BEEF-vdW, under hydrostatic pressure gives FeOCl (Pmmn) a bulk modulus K of 24 GPa. In the lab, it shows a bulk modulus of 45 GPa (FeOCl type, 6 K, XRD equation of state).
PBE predicts that double perovskite Cs$_2$NaFeCl$_6$ has a lattice parameter a of 10.524 Å. When it is measured, a = 10.278 Å (30 K, neutron powder diffraction).
PBE gives rock-salt CsF a ΔE$_f$ of -2.63 eV atom⁻¹. As measured, it has a formation enthalpy of -127 kcal/mol (rock salt).
r²SCAN0 gives monoclinic SmPO$_4$ (remark: 4f levels left out) a calculated smallest valence-to-conduction band separation at the same k-point of 8.86 eV.
revPBE+D3 predicts that rock-salt NbC (remark: the same as its TO mode, since it is a metal in this method) has a LO phonon frequency at Γ of 556 1/cm.
PBE predicts that alpha-ThSi2-type LaSi$_2$ has a ΔE$_f$ of -0.66 eV atom⁻¹. Measurements on it find a formation enthalpy of -44.4 kcal/mol (298 K).
BLYP gives marcasite-type RuP2 (Pnnm) an average volume per atom of 15.6 Å^3/atom. Experiment gives it a volume of 14.42 Å³/atom (diffraction).
r²SCAN gives perovskite KZnF$_3$ an isotropic shear modulus of 41.0 GPa, an effective isotropic Young modulus Y of 106 GPa, an isotropic Poisson's ratio of 0.291, a c$_{11}$ of 148 GPa, a c$_{12}$ of 52.9 GPa and a c$_{13}$ of 52.9 GPa. As measured, it has a shear modulus of 39.2 GPa (perovskite, 295 K, Hill average of measured single-crystal constants, ultrasonic pulse), a Poisson's ratio of 0.289 (cubic perovskite, 295 K, Hill average of measured single-crystal elastic constants, ultrasonic pulse), a C11 of 134.5 GPa and a C12 of 52.7 GPa.
HSEsol predicts that EuZnGeS4 (Fddd) has a magnetic moment per atom of 0.50 μ_B/atom.
revPBE+D3 predicts that Li$_2$ZnGe (F$\bar{4}$3m) has a lattice parameter a of 5.943 Å. Measurements on Li2ZnGe (F-43m) find a = 6.123 Å (cubic, single crystal, 298 K, single-crystal X-ray diffraction).
vdW-DF-cx gives Tm$_2$S$_3$ (Ia$\bar{3}$) a ΔE$_f$ of -2.16 eV atom⁻¹.
r²SCANh predicts that zircon-type LuPO$_4$ has a c$_{33}$ of 406 GPa, a c$_{44}$ of 87.9 GPa and a c$_{66}$ of 24.1 GPa. Measurements on LuPO4 (I41/amd) find a C33 of 382 GPa (Brillouin scattering), a C44 of 84.6 GPa (Brillouin scattering) and a C66 of 21.7 GPa (Brillouin scattering).
vdW-DF3-opt2 gives CsErZnSe$_3$ (Cmcm) a ΔE$_f$ of -1.44 eV atom⁻¹.
LDA gives 1T-TiSe$_2$ a c$_{33}$ of 65.3 GPa, a c$_{44}$ of 22.7 GPa and a c$_{66}$ of 48.7 GPa. As measured, TiSe2 (P-3m1) has a C33 of 39 GPa (trigonal, single crystal, inelastic neutron scattering), a C44 of 14.3 GPa and a C66 of 39 GPa (trigonal, single crystal, inelastic neutron scattering).
rev-vdW-DF2 gives alpha-K$_2$Hg$_3$Sn$_2$S$_8$ a ΔE$_f$ of -0.56 eV atom⁻¹.
LDA gives ErPO4 (I41/amd) a highest Γ phonon frequency (with NAC) of 1194 1/cm.
r²SCAN+U predicts that NiSO$_4$ (Cmcm) has a ΔE$_f$ of -1.52 eV atom⁻¹. Experiment gives NiSO4 (Cmcm) a formation enthalpy of -872.9 kJ/mol (298.15 K).
an optimally tuned hybrid with spin-orbit coupling predicts that rock-salt RbCl (Fm$\bar{3}$m) (on the r2SCAN+rVV10 structure) has a calculated smallest valence-to-conduction band separation at the same k-point of 8.88 eV. Experimentally, RbCl (Fm-3m) has a band gap of 8.2 eV (NaCl type).
r²SCAN predicts that L21-Ni$_2$TiAl has a ΔE$_f$ of -0.63 eV atom⁻¹.
PBEsol predicts that Zn$_2$MoO$_4$(SeO$_3$) (P2$_1$) has a ΔE$_f$ of -1.52 eV atom⁻¹.
rVV10 predicts that EuMnO3 (Pnma) has an average volume per atom of 11.5 Å^3/atom. In the lab, it shows a volume of 11.67 Å³/atom (diffraction).
PBE gives A15 Nb$_3$Sn (Pm$\bar{3}$n) a ΔE$_f$ of -0.17 eV atom⁻¹. Experiment gives NbSn0.3333 (alloy, Pm-3n) a formation enthalpy of -21.59 kJ/mol (298 K, Knudsen effusion mass spectrometry at high temperature).
BLYP gives α-BeO a low-frequency dielectric constant of 7.5. Experimentally, BeO (P63mc) has a static permittivity of 7.35 (293 K, dielectric measurement at 2 MHz).
rev-vdW-DF2 predicts that face-centered cubic Pb has an average volume per atom of 31.2 Å^3/atom. When Pb (Fm-3m) is measured, the volume is 30.33 Å³/atom (diffraction).